InGaO₃ (R3c, No. 161), +1.6% (0001) biaxial strain, out-of-plane dimension fixed / GGA-PBEsol / energy difference ΔE with respect to the unstrained lattice 8.152 meV atom⁻¹ / direction-averaged in-plane stress σ_ip (positive for tension) 7.151 GPa
Ru5Ir (P-6m2), +0.8% uniaxial strain along [1-100] / r²SCAN (remark: doubtful: the k-mesh, or the interpolation on it, may be too coarse) / density of states within about 0.2 eV of the Fermi energy 0.769 states/eV per atom
NaYZn₆P₅ (I4mm, No. 107) / SevenNet-0 (machine-learned potential) / lowest Γ-point phonon frequency excluding acoustic modes (imaginary reported as negative) -56.44 cm^-1
Co₂Ni₂Cu (R3̄m, No. 166), -3% (0001) biaxial strain / EAM (force field) / average volume per atom 10.7 Å^3/atom
Cs₂VF₆ (Cmcm, No. 63) / PBE+U / total magnetic moment per atom 0.11 μ_B/atom
α-beryllium chloride (Ibam, No. 72) / LDA / harmonic average of the effective mass of holes over crystal directions 3.080 m_0
titanium monophosphide (TiP) (Fm3̄m, No. 225), initially C2/m / r²SCAN (remark: doubtful: it includes the strain energy of another functional's geometry) / ΔE_f -1.22 eV per atom [experiment: TiP (hexagonal, P63/mmc): formation enthalpy = -283 kJ/mol, or -1.47 eV/atom (298 K)]
In₄Te₂SeS (P3m1, No. 156), -0.75% (0001) biaxial strain / vdW-DF-C09 / energy difference ΔE with respect to the unstrained lattice 0.781 meV atom⁻¹ / direction-averaged in-plane stress σ_ip (positive for tension) -0.545 GPa
Cu₃Se₂ (P4̄2₁m, No. 113), -1% (001) biaxial strain / r2SCAN+D3(BJ)-ATM / density of states within about 0.2 eV of the Fermi energy 0.831 states/eV per atom
ordered Si₀.₁₂₅Ge₀.₈₇₅ (P3m1, No. 156) / GFN1-xTB (tight binding) (remark: without LO-TO splitting) / maximum zone-center phonon frequency (no LO-TO splitting) 316 cm^-1
CsBr (Pm-3m), on the lattice of CsCl / PBE+D3(BJ) / one-third of the trace of the high-frequency dielectric tensor 3.309 / long-wavelength refractive index n_∞ averaged over polarisation directions 1.819 / birefringence n_∥ − n_⊥ relative to the optic axis 0.000 [experiment: unstrained CsBr (CsCl structure, Pm-3m): electronic permittivity = 2.78 (290 K); unstrained CsBr (Pm-3m): refractive index = 1.6984 (at 589.3 nm)]
CsCl-type LaHg, +3% (001) biaxial strain, out-of-plane dimension fixed / GGA-PBEsol / calculated E_g 0.00 eV
Sn₂HfS₆ (P3̄m1, No. 164) / LDA / ΔE_f -0.95 eV per atom
HfZr₂S₆ (P3̄m1, No. 164), -3% (0001) biaxial strain / GGA-PBEsol / strain along the (0001) plane normal 7.750 %
ordered In₀.₇₅Al₀.₂₅ (P6̄m2, No. 187) / GGA-PBE / average volume per atom 24.7 Å^3/atom
CdTeMoO₆, 2D slab, under an in-plane biaxial strain of +1% / LDA / calculated lowest direct band-gap energy E_dir 3.376 eV
ordered Mg₀.₇₅Zn₀.₂₅O (Cmmm, No. 65) / GW (G₀W₀@PBE) / calculated E_g 5.27 eV
Ba₂BiTaO₆ (Amm2, No. 38) / GGA-PBEsol / average volume per atom 16.7 Å^3/atom
GeSi7 (Cmm2), at 1.5 GPa / Tersoff (force field) (remark: without LO-TO splitting) / maximum zone-center phonon frequency (no LO-TO splitting) 582 cm^-1
Pb₂GeSiO₈ (Cmm2, No. 35), +1% (010) biaxial strain / GGA-PBEsol / average volume per atom 11.3 Å^3/atom
ordered GaP₀.₅As₀.₅ (P3m1, No. 156) / GGA-PBE (remark: doubtful) / one-third of the trace of the high-frequency dielectric tensor 12.31 / long-wavelength refractive index n_∞ averaged over polarisation directions 3.509
Sn₂HfGeN₄ (Cm, No. 8), uniaxial strain ε = +1.5% along [100] / PET-OMat-S (machine-learned potential) / energy difference ΔE with respect to the unstrained lattice 1.500 meV atom⁻¹ / stress along the uniaxial loading direction (positive for tension) 2.007 GPa
MnP-type FeP (Pnma), +4.5% biaxial strain in the (001) plane / PET-OMat-S (machine-learned potential) / average volume per atom 12.0 Å^3/atom [experiment: unstrained FeP (Pnma): volume = 11.80 Å³/atom (diffraction)]
ZrTaC₂ (R3̄m, No. 166) / GGA-PBE / average volume per atom 12.1 Å^3/atom